AuLiO2 in C2/c, monoclinic
functional: r2SCAN
calculated electronic band gap: 1.45 eV

HfN8Si4Zr in Pm, monoclinic
functional: PET-OMAD-S (machine-learned potential)
atomic volume: 12.2 Å3/atom

Pb3SSeTe in Cm
functional: PET-OMAD-S (machine-learned potential)
Hill-averaged shear modulus GH: 16.43 GPa
Young's modulus (Voigt–Reuss–Hill average): 43.15 GPa
VRH Poisson's ratio: 0.314
longitudinal wave speed cL in a polycrystal: 2.743 km/s
transverse elastic wave velocity in the polycrystal: 1.429 km/s
Debye temperature ΘD from the average sound velocity: 153.9 K

Be3Ti in R-3m, +0.8% uniaxial strain along [11-20]
functional: CHGNet 0.3.0 (machine-learned potential)
E_strained − E_unstrained: 0.267 meV atom⁻¹
uniaxial normal stress (compression negative): 1.059 GPa

ordered GaTe0.5Se0.5 in P3m1, trigonal, -0.8% biaxial strain in the (0001) plane
functional: GW (G0W0@PBE)
calculated electronic band gap: 1.14 eV
lab value: GaTe0.5Se0.5 (alloy, monoclinic, C2/m): band gap 1.8 eV (nanostructure, photoluminescence)

hcp Li in P63/mmc, hexagonal
functional: PBE+D3(BJ)
incompressibility: 16 GPa
lab value: Li (Im-3m): bulk modulus 11.556 GPa (isothermal, piston-cylinder compression)

Cu3Pt2 in P63/mmc, hexagonal
functional: PBE
atomic volume: 16.2 Å3/atom

BFeO4Pb in Pnma, orthorhombic
functional: r2SCAN
largest atomic spin magnetic moment: 4.130 μB

BiO3Rb in Pm-3m, cubic
functional: BLYP
lowest zone-center optical phonon frequency (negative if imaginary): 73.88 cm⁻¹

Br3Cs3I3La in R3m, rhombohedral, at 1 GPa
functional: PBEsol
cell length a: 9.164 Å
length of lattice vector c: 19.91 Å
ρ: 3.985 g/cc
mean nearest-neighbour distance: 3.155 Å
mean bond length between the La site and its 6 nearest neighbours: 2.976 Å

BiFeO6Pb2 in P4/mmm, tetragonal, on the lattice of Pb2FeNbO6
functional: RPBE
DOS within ~0.2 eV of EF: 0.206 states/eV per atom
spin polarization near EF: -2.78 %
largest atomic spin magnetic moment: 3.165 μB

CaO6PbTiZr in Pm, monoclinic, +3% biaxial strain in the (010) plane
functional: PBE
remark: doubtful
mh* (harmonic average over directions): 1.691 m_e

O5TiW in I4mm, tetragonal
functional: rSCAN
calculated electronic band gap: 1.06 eV

HgMnSeTe in P3m1, trigonal
functional: PBEsol
atomic volume: 29.1 Å3/atom

ordered Mg0.25Zn0.75O in Amm2, orthorhombic
functional: PET-MAD-S 1.6+D3(BJ) (machine-learned potential)
atomic volume: 11.7 Å3/atom

BiLiO3 in R-3, rhombohedral
functional: r2SCAN
calculated electronic band gap: 1.65 eV
lab value: BiLiO3 (Pccn): optical gap 1.7 eV (diffuse reflectance)

AgGaSeTe in Cc, monoclinic, -2.4% biaxial strain in the (001) plane
functional: PW91
mh* (harmonic average over directions): 0.105 m_e

BO4V in I-4, tetragonal
functional: r2SCAN
calculated smallest valence-to-conduction band gap at the same k-point: 3.288 eV

PbSe2Sn3Te2 in I4/mmm, tetragonal, +3% biaxial strain in the (001) plane, other dimensions held
functional: PBE+SOC
E_strained − E_unstrained: 18.89 meV atom⁻¹
mean in-plane stress σ∥ (positive = tensile): 3.000 GPa

zinc blende GaP in F-43m, cubic
functional: PBE0
calculated smallest valence-to-conduction band gap at the same k-point: 3.345 eV
lab value: smallest direct gap 2.76 eV (300 K)

AlCo2Mo in Fm-3m, cubic
functional: PBE
DOS within ~0.2 eV of EF: 0.780 states/eV per atom
average Fermi velocity: 2.492 10⁵ m/s
spin polarization near EF: 62.53 %
largest atomic spin magnetic moment: 1.186 μB

BiO10TaV2 in Pm, monoclinic
functional: PBE
atomic volume: 14.0 Å3/atom

LiNbO3 in C2/m, monoclinic
functional: HSE06@PBE
calculated electronic band gap: 5.61 eV
lab value: LiNbO3 (R3c): band gap 3.88 eV (UV absorption edge)

MoSi6TaW in Cm, monoclinic
functional: PBEsol
shortest W–neighbor distance in the first coordination shell: 2.615 Å
longest W bond length in the first coordination shell: 2.655 Å

α-Cl9Cs3Sb2 in P321, trigonal, -1.5% biaxial strain in the (11-20) plane
functional: PBE
cell length a: 7.759 Å
length of lattice vector c: 9.346 Å
ρ: 3.229 g/cc
mean nearest-neighbour distance: 2.857 Å
shortest Cs–neighbor distance in the first coordination shell: 3.754 Å
longest Cs bond length in the first coordination shell: 4.112 Å
lab value: unstrained Cl9Cs3Sb2 (P321): a = 7.633, c = 9.345 Å (diffraction)

CoFe2Pt in Pmmm, orthorhombic
functional: SCAN
DOS within ~0.2 eV of EF: 0.679 states/eV per atom
average Fermi velocity: 4.056 10⁵ m/s
spin polarization near EF: -60.02 %
largest atomic spin magnetic moment: 3.022 μB

NaScO2 in I41/amd, at 6 GPa
functional: LDA
calculated electronic band gap: 3.42 eV

BaMoO8SrW in I-4, tetragonal
functional: PBE
mh* (harmonic average over directions): 2.776 m_e

Ga5Al3Se6S2 in P3m1, -1% biaxial strain in the (0001) plane
functional: PBE+D3(BJ)
mh* (harmonic average over directions): 0.399 m_e
E_strained − E_unstrained: 2.016 meV atom⁻¹
mean in-plane stress σ∥ (positive = tensile): -1.217 GPa

CdHgSeTe in Amm2, orthorhombic
functional: PBEsol
atomic volume: 26.5 Å3/atom

Ga3Al5N8 in Pm
functional: SevenNet-0 (machine-learned potential)
atomic volume: 11.0 Å3/atom

AlCuIr in F-43m, cubic
functional: PBEsol
atomic volume: 14.9 Å3/atom